DFT results

MgPb3 (P-6m2, No. 187), (11-20) slab, film 5.3 angstroms in thickness
functional: GGA-PBEsol
calculated VBM–CBM gap: 0.00 eV

B35 FeGe
functional: GGA-PBE
average volume per atom: 14.5 Å³ per atom
measured: FeGe (P213): volume = 12.89 Å³/atom (diffraction)

FePd (P63/mmc), (10-10) surface, 6.9 Å film
functional: MEAM (force field)
surface energy γ: 1.83 J/m^2

WGeSi (I4mm), (110) surface, 6.9 Å film
functional: rev-vdW-DF2
D(E) averaged from about 0.2 eV below to about 0.2 eV above EF: 0.621 states/eV per atom

Cd2Zn3Se2Te3 (R3m)
functional: MACE-MPA-0 (machine-learned potential)
elastic stiffness c44: 14.74 GPa

InS (R3m, No. 160)
functional: r2SCAN+rVV10
calculated VBM–CBM gap: 1.19 eV
measured: InS (orthorhombic, Pnnm): band gap = 2.11 eV (single crystal, 10 K, optical absorption)

chalcopyrite CuGaSe2
functional: HSE
calculated VBM–CBM gap: 1.15 eV
measured: band gap = 1.63 eV (chalcopyrite, 298 K, one of two listed values)

Al2Cu (Pmmm, No. 47), (110) slab, film 6.5 angstroms in thickness
functional: MS2
remark: doubtful: it includes the strain energy of another functional's geometry
surface energy γ: 1.07 J/m^2